Relaxed structures from a DFT study of interstitial Fe in NbO2 (I41/a)

They can include metastable forms and reference structures, such as a clean host or a free molecule. Learned potentials proposed many of the starting structures, and made any amorphous part.

A periodic cell (FeNb32O64, charge +6, net moment 2 μB), relaxed in HSE06 with forces of up to 0.19 eV/Å left:
97
Lattice="-6.8629 -6.8629 -2.9952 -6.8629 6.8629 -2.9952 0 0 -11.981" pbc="T T T"
Nb -12.02 -1.574 -16.687
O -11.997 0.397 -16.431
O -6.967 -4.996 -14.979
Nb -8.65 -2.051 -15.006
O -10.065 1.687 -14.998
O -7.071 1.681 -15.015
O -10.668 -1.771 -14.946
Nb -8.569 -4.996 -13.695
Nb -5.103 -1.847 -13.71
Nb -8.574 1.586 -13.67
O -5.16 0.199 -13.562
Nb -11.977 -1.711 -13.512
O -11.981 0.281 -13.458
O -5.188 3.254 -13.491
O -8.624 -0.429 -13.443
O -8.525 3.6 -13.422
O -5.103 -3.805 -13.272
O -8.67 -3.029 -13.285
Nb -5.239 1.688 -12.205
Nb -8.486 5.187 -12.167
O -7.192 -5.106 -12.006
O -10.739 -1.808 -12.002
O -3.724 -1.763 -12.047
O -6.491 -1.723 -11.99
O -9.994 1.7 -11.959
O -6.501 5.192 -11.95
Nb -5.32 -5.212 -11.864
Nb -8.342 -1.623 -11.888
O -7.238 1.622 -11.945
O -3.348 1.758 -11.864
Nb -1.844 -1.741 -11.789
O -5.111 -3.777 -10.509
O -8.602 -3.069 -10.546
O -8.702 -0.355 -10.516
O -1.669 -0.195 -10.513
O -11.948 0.122 -10.514
O -5.087 0.171 -10.529
Nb -8.663 1.808 -10.548
Nb -11.915 -1.78 -10.426
Nb -5.057 -1.771 -10.364
O -5.327 3.114 -10.373
O -8.507 3.784 -10.42
O -7.217 -5.121 -9.201
O -6.645 -1.708 -9.12
O -7.225 1.394 -9.124
Nb -5.106 1.556 -9.131
O -10.017 1.718 -9.077
O -10.624 -1.803 -8.992
O -3.066 1.731 -9.032
O -6.45 5.237 -9.005
O -3.598 -1.71 -8.891
Fe -7.061 3.341 -8.867
Nb -5.24 -5.148 -8.803
Nb -8.593 -1.725 -8.848
Nb -5.185 -1.63 -7.648
O -1.683 -0.23 -7.569
Nb -8.642 1.797 -7.588
O -5.179 -3.556 -7.469
O -8.544 -3.251 -7.52
O -8.665 -0.208 -7.518
O -11.951 0.396 -7.485
O -5.118 0.355 -7.481
Nb -1.928 1.735 -7.505
O -5.266 3.019 -7.542
O -8.476 3.887 -7.491
Nb -8.186 -5.21 -7.448
Nb -12.003 -1.463 -7.353
Nb -5.266 -5.148 -6.252
Nb -8.429 -1.709 -6.216
O -10.527 -1.696 -6.003
O -6.544 -1.663 -5.96
O -3.825 -1.616 -5.99
Nb -1.991 -1.509 -6.007
O -7.208 1.68 -6.021
O -3.049 1.707 -6.034
O -9.949 1.848 -5.965
O -6.479 5.143 -6.04
O -7.194 -5.142 -5.783
Nb -5.314 1.709 -5.84
Nb -8.489 5.144 -5.762
O -5.063 -3.768 -4.703
O -8.657 -3.076 -4.681
O -5.129 3.064 -4.567
O -8.616 -0.405 -4.467
O -5.14 0.357 -4.523
O -8.509 3.756 -4.51
O -1.615 -0.244 -4.446
Nb -5.161 -1.837 -4.291
Nb -8.581 1.485 -4.326
Nb -8.61 -5.03 -4.243
O -3.533 -1.707 -3.088
O -6.633 5.17 -3.061
Nb -5.034 -4.788 -3.019
O -6.752 -1.862 -2.975
O -3.026 1.702 -3.014
Nb -4.906 1.739 -2.846
O -1.678 -0.313 -1.459

A periodic cell (FeNb32O64, charge +4, net moment 4 μB), relaxed in HSE06 with forces of up to 0.16 eV/Å left:
97
Lattice="-6.8629 -6.8629 -2.9952 -6.8629 6.8629 -2.9952 0 0 -11.981" pbc="T T T"
O -11.979 0.179 -16.5
O -7.046 -5.142 -15.007
O -10.578 -1.718 -14.997
O -10.058 1.734 -14.935
O -6.74 5.114 -14.915
Nb -8.705 -1.76 -14.793
Nb -5.13 -1.505 -13.652
Nb -8.468 1.686 -13.673
Nb -5.115 5 -13.715
O -5.147 -3.624 -13.466
O -12.017 0.362 -13.453
O -5.12 0.385 -13.486
O -8.502 3.724 -13.496
O -8.563 -3.267 -13.411
O -8.57 -0.243 -13.399
Nb -11.981 -1.534 -13.306
O -5.127 3.048 -13.308
Nb -5.314 -5.169 -12.206
Nb -1.823 -1.691 -12.184
Nb -8.457 -1.762 -12.122
O -7.204 -5.17 -11.966
O -6.562 -1.685 -11.97
O -9.981 1.712 -12.023
O -7.18 1.673 -11.979
O -3.233 1.721 -11.992
O -6.443 5.162 -11.994
O -3.75 -1.756 -11.941
O -10.51 -1.727 -11.892
Nb -8.301 5.205 -11.816
Nb -5.279 1.719 -11.75
Nb -1.699 1.554 -10.658
O -5.21 -3.798 -10.641
Nb -12.044 -1.578 -10.625
O -8.596 3.606 -10.577
O -1.702 -0.34 -10.463
O -5.119 0.22 -10.475
O -5.161 3.227 -10.485
O -8.596 -3.071 -10.434
O -8.608 -0.362 -10.444
O -12.044 0.363 -10.431
Nb -8.607 -5.048 -10.32
Nb -5.248 -1.75 -10.308
Nb -8.58 1.603 -10.287
Fe -3.458 -3.362 -9.86
Nb -4.98 1.725 -9.082
O -7.093 -5.048 -8.995
O -10.682 -1.709 -8.986
O -6.708 -1.725 -8.969
O -3.557 -1.628 -8.992
O -10.111 1.638 -8.979
O -7.064 1.649 -8.958
O -3.078 1.707 -8.964
O -6.661 5.123 -8.953
Nb -5.121 -4.986 -8.896
Nb -8.786 -1.718 -8.918
Nb -5.147 -1.895 -7.694
Nb -8.586 1.841 -7.642
O -8.577 -3.029 -7.514
O -8.576 -0.411 -7.498
O -1.658 -0.181 -7.473
O -5.139 0.222 -7.522
O -5.197 3.137 -7.485
O -8.577 3.719 -7.521
O -12.063 0.254 -7.427
O -5.188 -3.835 -7.248
Nb -5.299 1.651 -6.254
Nb -1.853 -1.745 -6.188
O -10.412 -1.735 -6.054
O -7.221 -5.15 -6.017
O -6.517 -1.71 -6.031
O -3.758 -1.731 -6.004
O -7.211 1.638 -6
O -9.924 1.657 -6.011
O -3.253 1.745 -5.974
O -6.564 5.158 -6.024
Nb -8.439 -1.704 -5.893
Nb -8.457 5.134 -5.864
Nb -11.841 1.717 -5.818
Nb -5.322 -5.188 -5.708
O -5.192 3.049 -4.719
O -1.724 -0.314 -4.552
Nb -1.744 1.56 -4.638
O -8.585 3.612 -4.556
O -5.17 -3.745 -4.486
O -8.546 -3.11 -4.524
O -8.55 -0.35 -4.511
O -5.128 0.392 -4.546
Nb -5.147 -1.51 -4.366
Nb -8.579 -5.104 -4.304
Nb -8.567 1.651 -4.338
Nb -5.176 4.996 -4.275
O -6.648 -1.694 -3.051
O -3.641 -1.711 -3.085
O -6.996 1.714 -3.054
O -3.11 1.811 -3.035
Nb -4.994 2.086 -3.024
O -1.75 -0.177 -1.614

A periodic cell (FeNb32O64, charge +2, net moment 4 μB), relaxed in HSE06 with forces of up to 0.11 eV/Å left:
97
Lattice="-6.8629 -6.8629 -2.9952 -6.8629 6.8629 -2.9952 0 0 -11.981" pbc="T T T"
Nb -11.759 -1.723 -16.595
O -12.057 0.195 -16.501
O -7.075 -5.126 -14.987
O -10.559 -1.636 -15.003
Nb -8.612 -1.378 -14.982
O -10.213 1.596 -15.023
O -7.026 1.817 -14.841
Nb -8.582 5.137 -14.823
Nb -8.688 1.452 -13.695
Nb -8.589 -4.947 -13.623
Nb -5.143 -1.575 -13.622
O -12.036 0.291 -13.53
O -4.973 3.116 -13.468
O -8.926 3.558 -13.537
O -5.177 -3.592 -13.395
O -8.581 -3.035 -13.442
O -5.159 0.327 -13.428
Fe -6.952 3.562 -13.429
Nb -12.02 -1.596 -13.288
O -8.559 -0.457 -13.255
Nb -8.547 5.109 -12.185
Nb -5.336 -5.146 -12.143
O -7.203 1.847 -12.063
O -6.53 5.043 -12.078
O -7.254 -5.154 -11.974
O -6.524 -1.751 -11.969
O -10.478 -1.739 -12.004
O -3.764 -1.686 -11.977
O -10 1.617 -11.979
O -3.207 1.683 -12.025
Nb -11.92 1.666 -11.791
Nb -5.228 1.696 -11.798
Nb -8.446 -1.786 -11.684
O -5.133 3.253 -10.553
O -5.144 -3.798 -10.492
Nb -5.008 -1.911 -10.491
O -8.545 -0.298 -10.495
O -1.768 -0.222 -10.481
O -5.186 0.2 -10.485
O -8.648 3.8 -10.471
O -8.585 -3.203 -10.427
O -12.015 0.163 -10.397
Nb -8.627 1.904 -10.342
O -6.531 -1.741 -9.225
Nb -5.023 1.733 -9.154
O -7.021 -5.239 -9.049
O -10.579 -1.715 -8.979
O -3.84 -1.721 -9.008
O -3.131 1.734 -8.968
O -7.095 1.786 -8.986
O -6.696 5.19 -8.987
O -10.107 1.755 -8.941
Nb -8.496 -1.719 -8.8
O -1.746 -0.403 -7.673
Nb -5.128 4.995 -7.671
Nb -8.582 1.857 -7.639
O -5.185 -3.619 -7.507
O -8.553 -3.32 -7.532
Nb -11.914 -1.565 -7.527
Nb -5.453 -1.576 -7.5
O -8.575 -0.117 -7.482
O -5.266 0.295 -7.534
O -5.181 3.104 -7.466
O -12.002 0.327 -7.414
O -8.592 3.869 -7.443
Nb -1.755 1.53 -7.268
Nb -8.37 -1.746 -6.285
Nb -5.298 -5.142 -6.156
O -10.459 -1.735 -6.058
O -7.191 -5.165 -5.953
O -3.788 -1.623 -5.999
Nb -1.891 -1.394 -5.962
O -3.346 1.669 -6.046
O -7.223 1.772 -5.978
O -6.476 5.111 -5.981
O -9.968 1.778 -5.937
O -6.459 -1.765 -5.827
Nb -5.294 1.734 -5.788
Nb -11.868 1.775 -5.829
Nb -8.419 5.054 -5.78
O -8.56 -0.381 -4.708
Nb -1.736 1.54 -4.71
O -5.133 -3.757 -4.497
O -8.573 -3.06 -4.491
O -5.201 0.169 -4.512
O -5.133 3.237 -4.419
O -8.535 3.703 -4.421
Nb -8.565 -4.937 -4.348
Nb -5.088 -1.851 -4.258
O -1.702 -0.406 -4.257
Nb -8.58 1.543 -4.266
Nb -4.969 1.677 -3.156
O -6.67 -1.692 -2.996
O -3.078 1.653 -2.964
O -3.586 -1.732 -2.931
O -6.51 5.05 -2.908
O -1.628 -0.379 -1.489

A periodic cell (FeNb32O64, charge +1, net moment 3 μB), relaxed in HSE06 with forces of up to 0.15 eV/Å left:
97
Lattice="-6.8629 -6.8629 -2.9952 -6.8629 6.8629 -2.9952 0 0 -11.981" pbc="T T T"
Nb -11.858 -1.712 -16.659
O -12.059 0.206 -16.419
O -7.061 -5.144 -15.008
O -10.549 -1.635 -14.975
Nb -8.661 -1.374 -14.986
O -10.206 1.623 -15.017
O -7.011 1.803 -14.859
Nb -8.675 1.461 -13.697
Nb -8.565 -4.955 -13.63
Nb -5.149 -1.567 -13.641
O -8.581 -3.044 -13.456
O -12.031 0.316 -13.504
O -5.151 0.339 -13.459
O -4.939 3.11 -13.462
O -8.891 3.541 -13.541
O -5.172 -3.596 -13.445
Fe -6.913 3.492 -13.353
Nb -12.004 -1.577 -13.31
O -8.576 -0.451 -13.259
Nb -8.51 5.125 -12.211
Nb -5.32 -5.109 -12.129
O -7.245 -5.123 -11.966
O -10.49 -1.751 -11.993
O -6.55 -1.754 -11.999
O -3.807 -1.677 -11.983
O -9.979 1.622 -11.961
O -3.188 1.666 -12.016
O -7.194 1.791 -12.042
O -6.504 5.009 -12.026
Nb -1.91 -1.729 -11.829
Nb -11.896 1.702 -11.785
Nb -5.211 1.711 -11.811
Nb -8.434 -1.789 -11.713
O -5.143 -3.768 -10.484
O -8.539 -0.331 -10.491
O -1.73 -0.206 -10.491
O -5.19 0.18 -10.519
O -5.131 3.236 -10.515
O -8.608 3.792 -10.467
O -8.583 -3.188 -10.424
O -12.029 0.17 -10.418
Nb -5.173 -1.86 -10.305
Nb -8.605 1.92 -10.329
Nb -5.002 1.71 -9.156
O -7.003 -5.201 -9.025
O -10.658 -1.722 -9.013
O -6.699 -1.745 -9.015
O -3.663 -1.72 -8.963
O -7.085 1.726 -8.978
O -3.11 1.722 -8.974
O -6.697 5.177 -9.004
O -10.079 1.713 -8.942
Nb -8.756 -1.72 -8.832
Nb -5.173 -1.576 -7.659
O -1.694 -0.379 -7.677
Nb -5.16 4.997 -7.67
Nb -8.567 1.909 -7.638
O -8.578 -3.274 -7.537
O -8.553 -0.194 -7.494
O -12.006 0.325 -7.482
O -5.189 0.326 -7.497
O -5.191 3.092 -7.504
O -5.127 -3.621 -7.436
O -8.58 3.848 -7.447
Nb -11.983 -1.579 -7.327
Nb -1.732 1.545 -7.256
Nb -8.368 -1.745 -6.252
Nb -5.294 -5.155 -6.148
O -7.197 -5.15 -5.973
O -6.488 -1.754 -5.969
O -10.411 -1.736 -6.028
O -3.726 -1.64 -5.988
Nb -1.845 -1.365 -5.972
O -9.965 1.739 -5.965
O -3.327 1.696 -6.035
O -7.225 1.756 -5.986
O -6.523 5.108 -5.993
Nb -11.864 1.736 -5.819
Nb -5.291 1.722 -5.818
Nb -8.408 5.081 -5.741
O -8.564 -0.377 -4.706
Nb -1.724 1.54 -4.714
O -5.134 -3.771 -4.492
O -8.567 -3.056 -4.488
O -5.192 0.172 -4.53
O -5.139 3.242 -4.5
Nb -8.559 -4.936 -4.352
O -8.567 3.69 -4.426
Nb -5.112 -1.855 -4.309
O -1.697 -0.401 -4.261
Nb -8.578 1.549 -4.266
Nb -4.964 1.694 -3.179
O -6.676 -1.691 -3.01
O -3.608 -1.736 -2.979
O -3.072 1.671 -2.979
O -6.623 5.045 -2.953
O -1.655 -0.354 -1.487

A periodic cell (FeNb32O64, net moment 2 μB), relaxed in HSE06 with forces of up to 0.15 eV/Å left:
97
Lattice="-6.8629 -6.8629 -2.9952 -6.8629 6.8629 -2.9952 0 0 -11.981" pbc="T T T"
O -12.04 0.187 -16.481
O -7.037 -5.136 -15.036
O -10.659 -1.67 -15.027
O -10.106 1.717 -14.956
O -7.05 1.723 -14.95
Nb -8.764 -1.701 -14.817
Nb -5.182 -1.561 -13.668
Nb -8.578 1.869 -13.654
Nb -5.187 4.991 -13.616
O -8.594 -3.235 -13.494
O -8.591 -0.182 -13.461
O -12 0.337 -13.5
O -5.152 0.349 -13.475
O -5.15 3.073 -13.491
O -8.63 3.763 -13.485
O -5.15 -3.608 -13.445
Nb -12.041 -1.567 -13.334
Nb -5.287 -5.168 -12.169
Nb -8.518 -1.719 -12.185
Nb -1.841 -1.726 -12.194
O -7.187 -5.111 -12.004
O -6.569 -1.679 -12.038
O -3.773 -1.68 -12.021
O -9.947 1.646 -11.983
O -7.202 1.721 -11.994
O -3.239 1.691 -12.025
O -6.566 5.148 -11.957
O -10.491 -1.678 -11.922
Nb -11.844 1.666 -11.79
Nb -5.286 1.727 -11.84
Nb -1.69 1.564 -10.676
Nb -5.197 -1.968 -10.558
O -5.083 3.294 -10.618
O -5.143 -3.85 -10.457
O -8.539 -3.085 -10.514
O -1.723 -0.315 -10.518
O -8.627 3.601 -10.509
O -8.459 -0.402 -10.406
O -11.986 0.161 -10.397
O -5.279 0.246 -10.428
Nb -8.538 -5.043 -10.295
Nb -8.573 1.649 -10.309
O -3.736 -1.657 -9.191
Nb -4.916 1.839 -9.183
O -7.014 -5.157 -8.979
Fe -7.002 0.041 -9.029
O -3.047 1.776 -8.997
O -6.698 5.164 -9.011
O -6.451 -1.887 -8.914
O -10.627 -1.761 -8.929
O -10.089 1.698 -8.932
O -6.967 2.032 -8.943
Nb -8.774 -1.88 -8.836
Nb -1.722 -1.692 -8.798
Nb -5.19 5.018 -7.681
O -1.685 -0.09 -7.588
O -5.173 0.311 -7.588
Nb -8.558 1.886 -7.646
O -5.026 -3.632 -7.475
Nb -4.789 -1.618 -7.515
O -8.495 -0.259 -7.539
O -12.018 0.318 -7.49
O -8.632 3.794 -7.525
O -8.578 -3.314 -7.373
O -5.08 3.124 -7.444
Nb -12.033 -1.58 -7.283
Nb -1.876 -1.674 -6.235
Nb -5.276 -5.156 -6.135
Nb -8.392 -1.749 -6.145
O -7.183 -5.165 -5.982
O -10.504 -1.723 -5.971
O -6.49 -1.731 -6.038
O -9.959 1.701 -6.021
O -7.198 1.695 -6.027
O -3.253 1.687 -6.041
O -6.54 5.137 -6.009
Nb -8.445 5.134 -5.867
O -3.825 -1.681 -5.823
Nb -11.857 1.724 -5.818
Nb -5.274 1.715 -5.828
Nb -1.713 1.556 -4.675
O -8.59 3.596 -4.564
O -5.155 -3.776 -4.504
O -8.583 -3.093 -4.509
O -8.58 -0.336 -4.543
O -1.732 -0.334 -4.481
O -5.188 0.183 -4.529
O -5.185 3.237 -4.53
Nb -8.575 -5.017 -4.34
Nb -5.191 -1.873 -4.281
Nb -8.577 1.568 -4.321
Nb -5.004 1.704 -3.184
O -6.73 -1.688 -3.006
O -3.655 -1.709 -3.013
O -3.114 1.692 -2.984
O -6.712 5.12 -2.947
O -1.709 -0.199 -1.558

A periodic cell (FeNb32O64, charge +6, net moment 2 μB), relaxed in DD-RSH-CAM with forces of up to 0.12 eV/Å left:
97
Lattice="-6.8629 -6.8629 -2.9952 -6.8629 6.8629 -2.9952 0 0 -11.981" pbc="T T T"
Nb -12.021 -1.541 -16.68
O -12.002 0.414 -16.419
O -6.98 -4.998 -14.978
Nb -8.63 -2.032 -15.001
O -10.084 1.693 -14.99
O -7.098 1.697 -15.008
O -10.662 -1.788 -14.927
Nb -8.585 -5.02 -13.697
Nb -5.092 -1.834 -13.705
Nb -8.597 1.621 -13.651
O -5.162 0.216 -13.577
O -11.997 0.254 -13.478
O -5.185 3.274 -13.507
O -8.619 -0.43 -13.442
O -8.521 3.612 -13.419
O -5.101 -3.809 -13.287
O -8.67 -3.047 -13.285
Nb -5.261 1.706 -12.248
Nb -8.471 5.181 -12.143
O -7.192 -5.106 -12.011
O -10.751 -1.818 -12.002
O -6.487 -1.709 -11.989
O -3.72 -1.737 -12.019
O -7.248 1.619 -11.963
O -10.013 1.712 -11.986
Nb -8.328 -1.629 -11.927
O -3.349 1.781 -11.896
O -6.484 5.185 -11.942
Nb -5.319 -5.204 -11.814
Nb -1.845 -1.733 -11.794
O -8.605 -3.083 -10.561
O -5.115 0.281 -10.633
O -5.131 -3.738 -10.509
O -8.688 -0.386 -10.52
O -1.67 -0.198 -10.504
O -11.944 0.126 -10.507
Nb -8.633 1.701 -10.508
Nb -5.094 5.081 -10.526
Nb -11.918 -1.759 -10.421
O -5.366 3.052 -10.355
O -8.441 3.813 -10.4
Nb -5.073 -1.729 -10.333
O -7.19 -5.122 -9.203
O -6.68 -1.719 -9.117
Nb -5.035 1.384 -9.063
O -10.019 1.741 -9.052
O -10.626 -1.814 -9.005
O -7.135 1.379 -9.01
O -3.13 1.677 -8.996
Fe -7.039 3.328 -9.003
O -6.438 5.197 -8.989
O -3.571 -1.709 -8.912
Nb -5.17 -5.149 -8.82
Nb -8.603 -1.744 -8.842
Nb -5.181 -1.643 -7.683
Nb -8.643 1.771 -7.58
O -5.339 2.99 -7.572
Nb -8.201 -5.214 -7.454
O -5.174 -3.569 -7.49
O -8.542 -3.251 -7.506
O -8.676 -0.218 -7.518
O -1.677 -0.234 -7.543
O -11.964 0.395 -7.508
Nb -1.862 1.764 -7.466
O -8.427 3.865 -7.541
Nb -12.003 -1.458 -7.353
O -5.083 0.397 -7.393
Nb -5.259 -5.139 -6.244
Nb -8.429 -1.712 -6.201
O -6.484 5.143 -6.054
O -10.538 -1.673 -5.996
O -6.554 -1.654 -5.98
O -3.843 -1.628 -5.989
Nb -2.019 -1.511 -6.023
O -7.231 1.692 -5.997
O -3.012 1.733 -6.034
O -9.957 1.834 -5.996
O -7.202 -5.139 -5.795
Nb -5.351 1.752 -5.824
Nb -8.488 5.141 -5.78
O -5.093 -3.762 -4.691
O -8.654 -3.071 -4.664
O -5.136 3.109 -4.564
O -1.643 -0.243 -4.466
O -5.16 0.379 -4.535
O -8.519 3.769 -4.521
O -8.618 -0.4 -4.448
Nb -5.165 -1.823 -4.294
Nb -8.602 1.489 -4.312
Nb -8.61 -5.034 -4.243
O -3.53 -1.724 -3.106
O -6.624 5.189 -3.051
Nb -5.048 -4.776 -3.009
O -6.741 -1.866 -2.959
O -3.022 1.712 -3.005
Nb -4.905 1.757 -2.878
O -1.673 -0.325 -1.478

A periodic cell (FeNb32O64, charge +4), relaxed in DD-RSH-CAM with forces of up to 0.22 eV/Å left:
97
Lattice="-6.8629 -6.8629 -2.9952 -6.8629 6.8629 -2.9952 0 0 -11.981" pbc="T T T"
O -12.021 0.228 -16.514
O -7.049 -5.103 -15.019
O -10.572 -1.719 -15.001
O -7.044 1.809 -14.995
O -10.085 1.708 -14.947
O -6.762 5.089 -14.895
Nb -8.699 -1.734 -14.818
Nb -5.134 -1.492 -13.676
O -12.008 0.288 -13.652
Nb -8.558 1.774 -13.664
Nb -5.129 5.035 -13.71
O -5.113 -3.58 -13.483
O -5.135 0.412 -13.507
O -8.529 -3.23 -13.436
O -8.505 -0.227 -13.449
O -8.77 3.732 -13.369
Nb -11.962 -1.658 -13.304
O -5.13 3.068 -13.328
Nb -5.283 -5.126 -12.21
Nb -8.437 -1.734 -12.157
Nb -1.823 -1.687 -12.171
O -6.5 -1.725 -11.98
O -3.771 -1.688 -11.986
Nb -12.031 1.269 -11.977
O -9.931 1.477 -11.986
O -7.207 1.725 -11.971
O -3.22 1.726 -11.989
O -6.489 5.131 -11.979
O -7.177 -5.115 -11.945
O -10.436 -1.763 -11.919
Nb -5.299 1.689 -11.79
Nb -8.329 5.212 -11.846
Nb -12.027 -1.681 -10.664
Nb -1.689 1.59 -10.648
O -8.757 3.616 -10.603
O -1.692 -0.313 -10.465
O -5.189 0.184 -10.487
O -5.153 3.207 -10.516
O -5.064 -3.863 -10.383
O -8.512 -3.042 -10.427
Nb -5.125 -1.849 -10.448
O -8.525 -0.388 -10.416
Nb -8.597 -5.059 -10.305
O -12.031 0.295 -10.314
Nb -8.547 1.558 -10.29
Nb -4.972 1.702 -9.151
O -7.053 -5.294 -8.991
Nb -8.768 -1.765 -8.953
O -6.547 -1.771 -8.983
O -10.642 -1.727 -8.988
O -3.692 -1.516 -9.012
O -10.075 1.65 -8.992
O -3.085 1.741 -8.962
O -6.7 5.054 -9.014
Fe -3.593 -3.472 -8.938
O -7.05 1.717 -8.947
O -5.033 -3.933 -7.552
Nb -5.205 -1.754 -7.575
Nb -8.571 1.859 -7.644
O -8.537 -3.012 -7.505
O -8.524 -0.432 -7.517
O -1.719 -0.194 -7.493
O -12.068 0.342 -7.495
O -5.185 0.308 -7.507
O -5.178 3.122 -7.509
O -8.596 3.739 -7.526
Nb -1.829 -1.725 -6.171
Nb -5.292 1.7 -6.211
O -7.184 -5.095 -6.055
O -10.436 -1.69 -6.056
O -6.519 -1.711 -5.983
O -3.806 -1.705 -6.036
O -9.933 1.667 -6.032
O -7.212 1.679 -5.986
O -3.272 1.728 -5.968
O -6.562 5.149 -6.044
Nb -8.477 -1.661 -5.91
Nb -8.449 5.17 -5.876
Nb -5.293 -5.09 -5.779
Nb -11.842 1.76 -5.832
Nb -1.742 1.606 -4.66
O -5.188 3.101 -4.707
O -8.562 -3.089 -4.553
O -1.738 -0.332 -4.566
O -8.622 3.646 -4.583
O -5.145 -3.697 -4.514
O -8.547 -0.317 -4.52
O -5.158 0.433 -4.525
Nb -5.145 -1.482 -4.362
Nb -8.578 -5.074 -4.307
Nb -8.581 1.692 -4.332
Nb -5.188 5.062 -4.293
O -6.635 -1.686 -3.07
O -3.645 -1.671 -3.085
O -3.133 1.835 -3.029
Nb -5.004 2.093 -3.02
O -1.728 -0.162 -1.603

A periodic cell (FeNb32O64, charge +4, net moment 2 μB), relaxed in DD-RSH-CAM with forces of up to 0.11 eV/Å left:
97
Lattice="-6.8629 -6.8629 -2.9952 -6.8629 6.8629 -2.9952 0 0 -11.981" pbc="T T T"
O -12.017 0.234 -16.523
O -7.05 -5.108 -15.022
O -10.572 -1.721 -15.017
O -10.078 1.685 -14.962
O -7.039 1.8 -14.998
O -6.767 5.086 -14.895
Nb -8.714 -1.739 -14.826
Nb -5.137 -1.475 -13.682
O -12.033 0.301 -13.69
Nb -8.55 1.756 -13.676
Nb -5.135 5.04 -13.707
O -5.107 -3.573 -13.504
O -8.52 -3.24 -13.454
O -5.129 0.428 -13.518
O -8.513 -0.227 -13.444
O -8.781 3.701 -13.364
Nb -11.975 -1.634 -13.27
O -5.129 3.072 -13.326
Nb -5.273 -5.115 -12.23
Nb -8.466 -1.743 -12.171
Nb -1.832 -1.69 -12.169
O -7.173 -5.12 -11.963
O -6.503 -1.719 -11.991
O -3.773 -1.685 -11.996
Nb -12.001 1.176 -11.976
O -9.996 1.441 -11.974
O -7.214 1.719 -11.971
O -3.224 1.73 -11.985
O -6.513 5.119 -11.994
O -10.399 -1.743 -11.898
Nb -8.344 5.198 -11.861
Nb -5.303 1.697 -11.778
Nb -12.03 -1.645 -10.701
Nb -1.689 1.583 -10.654
O -8.741 3.599 -10.589
Nb -5.15 -1.866 -10.48
O -1.698 -0.321 -10.473
O -5.183 0.182 -10.479
O -5.167 3.205 -10.473
O -5.048 -3.842 -10.412
O -8.513 -3.081 -10.426
O -8.51 -0.397 -10.408
Nb -8.564 -5.064 -10.332
O -12.047 0.29 -10.265
Nb -8.538 1.537 -10.278
Nb -4.96 1.692 -9.164
O -7.039 -5.197 -8.973
O -6.545 -1.771 -8.971
O -10.628 -1.732 -8.983
O -3.706 -1.544 -9.03
O -10.06 1.628 -8.972
O -3.059 1.729 -8.958
O -6.754 5.127 -8.984
Fe -3.587 -3.5 -8.896
Nb -8.774 -1.772 -8.948
O -7.046 1.684 -8.937
Nb -5.213 -1.741 -7.573
Nb -8.569 1.87 -7.64
O -5.026 -3.945 -7.489
O -8.542 -3.036 -7.517
O -8.522 -0.449 -7.512
O -1.71 -0.172 -7.529
O -5.159 0.319 -7.482
O -12.063 0.354 -7.497
O -5.178 3.106 -7.519
O -8.609 3.741 -7.54
Nb -1.83 -1.725 -6.193
Nb -5.289 1.724 -6.214
O -10.437 -1.69 -6.057
O -7.203 -5.095 -6.029
O -6.52 -1.71 -5.975
O -3.805 -1.68 -6.028
O -9.922 1.668 -6.028
O -7.205 1.692 -5.991
O -3.22 1.779 -5.981
O -6.587 5.136 -6.036
Nb -8.481 -1.666 -5.912
Nb -8.451 5.155 -5.862
Nb -5.299 -5.059 -5.796
Nb -11.839 1.76 -5.844
O -5.18 3.11 -4.7
O -8.568 -3.095 -4.552
Nb -1.728 1.577 -4.639
O -8.626 3.635 -4.575
O -5.138 -3.694 -4.509
O -8.543 -0.32 -4.529
O -1.748 -0.291 -4.539
O -5.139 0.454 -4.533
Nb -5.146 -1.462 -4.364
Nb -8.581 -5.075 -4.301
Nb -8.575 1.685 -4.34
Nb -5.193 5.086 -4.3
O -6.635 -1.673 -3.074
O -3.651 -1.669 -3.092
O -3.121 1.832 -3.04
Nb -5 2.106 -3.017
O -1.74 -0.17 -1.591
